Calculated properties

With DFT-PBEsol, we obtain for a rutile TiO2 supercell (16 formula units) containing 1 oxygen vacancy and 2 Al substituting for Ti (monodomain (001) epilayer, +2% biaxial strain, most stable arrangement identified, sp. gr. Cm, ideal rutile crystal axes a ≤ b, constant-strain conditions at 0 K) (remark: the same calculation in r2SCAN+rVV10 missed its lab check; the rutile cell can't hold a distortion that may lower it; seems to include a switch that may be irreversible; the cell is polar, so this may be a frozen ferroelectric's response; undoped rutile TiO2 comes out much too soft) a ΔD/(ε0 ΔE) normal to the film between E = ±1 MV/cm of 297, a field-induced polarization perpendicular to the film at 1 MV/cm, for the stiffer field polarity of 9.57 μC cm⁻² and an out-of-plane Wst at 1 MV/cm (stiffer field polarity) of 3.95 J/cm³.
With r²SCAN+rVV10//rev-vdW-DF2, we obtain for the step with initial state cyclo[C(CC)CCCCHCH]* and final state CCHCHC(CC)CC* on Ru (10-11) (remark: not checked against measurements) a reaction energy at infinite separation of the adsorbed species of -0.90 eV.
With CCSD(T)//ωB97X-D3(BJ), we obtain for the gas-phase dissociative electron attachment e⁻ + AsMe2 → AsMe⁻ + CH3 (remark: not checked against measurements) a thermochemical threshold at 0 K of 1.76 eV.
Calculations on the reaction O-H* + Hf(MeCp)2Me(OMe) → O-Hf(MeCp)2Me* + MeOH (Hf(MeCp)2Me(OMe) = methoxo(methyl)bis(methylcyclopentadienyl)hafnium) at a full inhibitor layer of butylphosphonic acid (bound by BuPO3H2 + OH* → PC4H10O3* + H2O; 3.4 per nm²), less one molecule per cell, on amorphous SiO2 with 4.1 OH per 100 Å² of surface (1.45 nm² supercell) with rev-vdW-DF2//r²SCAN+rVV10 (remark: not checked against measurements; a spectator ligand has slipped on or left its metal; one patch of a glass that a learned potential made; the separated products may be too high; the slab has a lower form) yield a reaction energy including product desorption, relative to the separated reactants of 1.01 eV.
Calculations on the reaction GeH4(g) → GeH3* + H* (dissociative adsorption) at the two atoms of one dimer (bare Si and bare Si) on clean Si(001)-(2×1) with one subsurface C atom just below the reaction site (2.36 nm² surface cell) with transition-state theory on HSE06-D3(BJ)//r²SCAN+rVV10 (remark: r2SCAN+rVV10 missed its lab check on barriers; a barrierless path may exist) yield a log10 of the gas-surface reaction rate in s⁻¹ per free site at a reactant gas pressure of 1 Torr and 600 °C of 4.4, a log10 of the gas-surface reaction rate in s⁻¹ per free site at a reactant gas pressure of 1 Torr and 800 °C of 4.2, a log10 of the gas-surface reaction rate in s⁻¹ per free site at a reactant gas pressure of 1 Torr and 1000 °C of 4.1, a base-10 logarithm of the rate constant (s⁻¹) at 400 °C, with the adsorbed state as the initial state of 10.1, a base-10 logarithm of the rate constant (s⁻¹) at 600 °C, with the adsorbed state as the initial state of 10.5 and a base-10 logarithm of the rate constant (s⁻¹) at 800 °C, with the adsorbed state as the initial state of 10.8.
With DFT-r2SCAN, we obtain for an Mo atom dissolved interstitially in amorphous SiO2 (electron chemical potential at midgap) (remark: not checked against measurements; a learned potential made the glass) a ground-state charge state of 1 e.
With a mean-field microkinetic model on r²SCAN+rVV10//rev-vdW-DF2 (worse than guessing on published processes), we obtain for Ir thermal ALD on Ir(111) with Ir(Me-amd)(CO)2 precursor and H2 co-reactant (doses: 10 Pa for 2 s then 100 Pa for 10 s, with 5 s purges, Me-amd: N,N'-dimethylacetamidinate) (remark: this model missed its lab check; the model has no sink for the precursor's carbon, so any that stays limits growth; self-limited growth, with solid C favoured) a net number of Ir atoms deposited per unit area per cycle at 200 °C of 0.44 atoms/nm².
With DD-RSH-CAM, we obtain for Ir_{Zr} in ferroelectric orthorhombic zirconium(IV) oxide (remark: spin-orbit coupling matters here, and is left out; less sure for a partly filled d or f shell; a charge may not be stable; the carriers may be the host's own) a transition level ε(3+/2+) measured from the VBM of 0.20 eV and a transition level ε(3+/2+) measured down from the CBM of 6.27 eV.
Calculations on the aqueous equilibrium [WO4]²⁻ + C6H6O2 ⇌ [WO3(C6H4O2)(H2O)]²⁻ (ligand, in any protonation state: catecholate) with ωB97M-V/SMD//B3LYP-D4 with no outer waters (remark: not checked against measurements, and ωB97M-V/SMD's mean absolute error on binding constants is 8.1 log units) yield a log K at 25 °C of 2.1 and a ΔrG° at 25 °C of -11.8 kJ/mol.
Calculations on an O atom (bonded to 3 In and 1 Ga at 1.92 to 2.43 Å) in amorphous mixed oxide of indium, gallium and zinc in the atomic proportions 10:1:1 (melt-quench model no. 2, without defects) with r²SCAN with semicore states (remark: such values missed their lab check; a learned potential made the glass) yield a nuclear quadrupole coupling constant C_Q of ¹⁷O of 2.29 MHz.
Calculations on a freestanding 1.83 nm (110) film of aluminium (Fm-3m) ([1-10] transport, 13 ML slab, 300 K) with DFT-r2SCAN (remark: not checked against measurements) yield a ballistic conductance per unit width at E − EF = -0.2 eV of 28.7 G₀/nm, a ballistic conductance per unit width at E − EF = -0.1 eV of 30.4 G₀/nm, a ballistic conductance per unit width at E − EF = +0.1 eV of 31.8 G₀/nm and a ballistic conductance per unit width at E − EF = +0.2 eV of 32.1 G₀/nm.
Calculations on a Si atom (bonded to 1 H at 1.61 Å, 3 Si at 2.34 to 2.36 Å and 1 Ge at 2.61 Å; bonded to the added H; 4.4 Å into the Si0.75Ge0.25 from the interface) at interstitial H (charge -1; 3.4 Å into the Si0.75Ge0.25 from the interface) in a stack of SiO2/Si0.75Ge0.25(001) stack with the Si0.75Ge0.25 coherently strained to silicon with r²SCAN ΔSCF on HSE06 geometries (remark: atoms' shifts narrowly missed their lab check; one small model of the interface; the alloy is an ordered stand-in; the frozen core made Si's shifts 12% too large in test molecules) yield a Si 2p CLS vs. the mean BE in the defect-free Si0.75Ge0.25 interior of -0.39 eV.
With HSE06 on r²SCAN geometries, we obtain for an O atom (bonded to 2 Ga; to 3 Ga without the defect; 2.00 Å from the defect) at an O vacancy holding one H (charge -1; as H on metal; the missing O was bonded to 3 Ga; nearest metals Ga at 2.1 Å, Ga at 2.2 Å, Ga at 2.3 Å, Ga at 3.1 Å and Ga at 3.7 Å) in amorphous In-Ga oxide (In:Ga = 1:5) (remark: such values missed their lab check; a learned potential made the glass; metals trap two of the electrons, and in HSE06 such forms are almost never as stable as charge +1; includes a lasting rearrangement of the glass) a nuclear quadrupole coupling constant C_Q of ¹⁷O of -6.29 MHz.
Calculations on vacant O site near the boundary between non-crystalline HfO2 and non-crystalline In2O3 (distance from interface 1 into the amorphous In2O3: 6.5 Å) with TASK (remark: one site in one model; shallow levels aren't counted; a lower structure may be missing) yield a most stable defect charge state with the Fermi energy at the amorphous In2O3 valence-band edge of 2 e and an equilibrium defect charge in the n-type limit, EF = EC of amorphous In2O3 of 0.00 e.
Calculations on solid Sn(C5H4NSe)2(Me)2 (C5H4NSe has SMILES [Se-]c1ccccn1) (molecular crystal, space group Pna21, 8 formula units per primitive cell) with rev-vdW-DF2 yield a volumetric mass density of 2.099 g/cm^3, a smallest lattice constant of 9.364 Å, an intermediate lattice parameter of 10.943 Å and a longest lattice parameter of 28.584 Å.
With DFT (LDA), we obtain for a 5-layer stack of WS2 in AbA BcB CbC BcB CaC stacking (site letters run upward through the stack, cations lowercase and anions uppercase) (remark: not checked against measurements) a lattice constant (fixed at the monolayer value) of 3.131 Å, a potential step (top vacuum minus bottom vacuum) of -158.1 mV and an out-of-plane 2D polarization (positive upward) of -1.400 pC/m.
Calculations on CrB-type CaSi (Cmcm) (axes c < a < b) with DFT-r2SCAN yield a unit cell dimension a of 4.544 Å, a lattice parameter b of 10.696 Å and a cell length c of 3.901 Å. Measurements on CaSi (Cmcm) find a = 4.59, b = 10.795, c = 3.91 Å (diffraction, on the paper's own axes).
With ωB97X-D3(BJ), we obtain for gaseous GeMeBr3⁺ (doublet, cation of: tribromo(methyl)germane) a largest bromine–germanium–carbon bond angle of 122 deg.
Calculations on the bond scission of adsorbed Ru(C2H4)Cl(CO)3 that gives RuCl(CO)3* and C2H4* on the Al-terminated (100) surface of RuAl with optB88-vdW//rev-vdW-DF2 (remark: the same calculation in rev-vdW-DF2 missed its lab check; further bonds break past the saddle) yield a barrier height from the adsorbed reactant to the transition state of 0.74 eV.
With rev-vdW-DF2//r²SCAN+rVV10, we obtain for initially clean Au(100) after adsorption of 5.9 Br atoms per nm² (1.34 nm² surface cell) (remark: r2SCAN+rVV10 missed its lab check on level shifts) a work function of 5.88 eV and a work function change upon surface modification of 0.57 eV.
With CCSD(T)//ωB97X-D3(BJ), we obtain for the reaction MoH2F2(g) → MoH2F(g) + F(g) (remark: not checked against measurements; a ground state's spin is unsure) a bond dissociation energy (BDE) at 0 K of 5.37 eV.
Calculations on interstitial B in NiSi (Pnma) (most stable site, B next to 4 Si and 6 Ni, B taken from α-rhombohedral B) with r²SCAN+rVV10 on rescaled r²SCAN geometries (remark: not checked against measurements) yield a solution energy without ZPE correction of 2.13 eV.
Calculations on a free-standing (112) film of 8 cation layers cut from tetragonal (P42/nmc) Hf0.5Zr0.5O2 (indexed on a 3.6 × 3.6 × 5.2 Å cell, Hf and Zr in alternate planes, with 3 × (O replaced by 2 F) on each face per 37 Å² cell) with r²SCAN+rVV10 (remark: not checked against measurements; the film left that phase as it relaxed, and what it became depends on the search) yield a mean effective coordination number CN_eff for cation plane 1 from the top surface and its counterpart from the bottom surface of 5.7, a mean effective coordination number CN_eff for cation plane 2 from the top surface and its counterpart from the bottom surface of 6.8, a mean effective coordination number CN_eff for cation plane 3 from the top surface and its counterpart from the bottom surface of 7.25 and a mean effective coordination number CN_eff for cation plane 4 from the top surface and its counterpart from the bottom surface of 6.0.
Calculations on the reaction [C5H7O2]* + Hf(NMe2)4 → NMe2* + [C5H7O2]Hf(NMe2)3* (Hf(NMe2)4 = tetrakis(dimethylamido)hafnium) at a full inhibitor layer of acetylacetone (enol) (bound by Hacac + OH* → C5H7O2* + H2O; 3.1 per nm²) on amorphous Ta2O5 with 4.7 OH per 100 Å² of surface (1.27 nm² supercell) with optB88-vdW//r²SCAN+rVV10 (remark: not checked against measurements; a product has no bond to the surface, and might desorb; one patch of a glass that a learned potential made; other bonds change too; the slab has a lower form) yield a reaction energy to the adsorbed products, relative to the separated reactants of -1.16 eV.